First-principles data

crystal	space group	case	theory	remark	result	experiment
magnesium metastannate	P4mm	-	DFT-PBEsol	doubtful	orientationally averaged effective hole mass (harmonic average) 2.430 m₀	-
Ag3AuCd2O8	P-1	-	DFT-PBEsol	-	orientationally averaged effective hole mass (harmonic average) 3.073 m₀	-
C16H4Br4N4	P-1	+1.2% biaxial strain in the (100) plane	r2SCAN+D3(BJ)	doubtful	orientationally averaged effective hole mass (harmonic average) 1.187 m₀	-
C22H18O2	P-1	at 2 GPa	r2SCAN+D3(BJ)	doubtful	orientationally averaged effective hole mass (harmonic average) 3.241 m₀	-
β-tin(II) selenide	-	-	mBJ	-	orientationally averaged effective hole mass (harmonic average) 0.120 m₀	SnSe (Pnma): hole mass 0.35 m_e (photoemission)
GaAlBP3	Imm2	-	PBEsol+D3(BJ)	-	orientationally averaged effective hole mass (harmonic average) 0.281 m₀	-
beta-dimagnesium silicate	-	-	DFT-PBEsol	doubtful	orientationally averaged effective hole mass (harmonic average) 2.284 m₀	-
Cd4ZnS5	R3m	+2.4% biaxial strain in the (0001) plane	DFT-PBEsol	-	orientationally averaged effective hole mass (harmonic average) 0.383 m₀; strain energy 7.889 meV atom⁻¹; mean in-plane stress σ_∥ (positive = tensile) 2.379 GPa	-
ordered Sn0.25Ge0.25Si0.5O2	Pm	constrained to the TiGeSi2O8 lattice	LAK	-	orientationally averaged effective hole mass (harmonic average) 1.370 m₀	-
SeO3	Ama2	-	rev-vdW-DF2	-	orientationally averaged effective hole mass (harmonic average) 2.464 m₀	-
LiTlBr2Cl2	Cm	-	DFT (LDA)	doubtful	orientationally averaged effective hole mass (harmonic average) 1.999 m₀	-
ordered MgAl1.5Ga0.5Te4	C2	-	DFT (r2SCAN)	-	orientationally averaged effective hole mass (harmonic average) 0.747 m₀	-